{"compound": "MnPd3Ag", "space_group": "No. 11", "method": "DFT (r2SCAN)", "volume per atom [A^3/atom]": 15.4}
{"compound": "Mg3Pt2Ag", "space_group": "No. 123", "method": "DFT (r2SCAN)", "volume per atom [A^3/atom]": 16.3}
{"compound": "TiFePd4", "space_group": "No. 65", "method": "DFT (r2SCAN)", "volume per atom [A^3/atom]": 14.6}
{"compound": "Zr2Ta4C3P3", "space_group": "C2/c", "method": "DFT (r2SCAN)", "volume per atom [A^3/atom]": 14.1}
{"compound": "Rb2YNpO6", "space_group": "No. 225", "method": "DFT (r2SCAN)", "volume per atom [A^3/atom]": 15.9}
{"compound": "Th2Ru6C5", "space_group": "No. 127", "method": "DFT (r2SCAN)", "volume per atom [A^3/atom]": 13.3, "experiment": "volume = 13.37 Å³/atom (diffraction)"}
{"compound": "BaCaPtGa", "space_group": "No. 38", "method": "DFT (r2SCAN)", "volume per atom [A^3/atom]": 30.1}
{"compound": "Ca4AuSn3", "space_group": "Pmm2", "method": "DFT (r2SCAN)", "volume per atom [A^3/atom]": 29.4}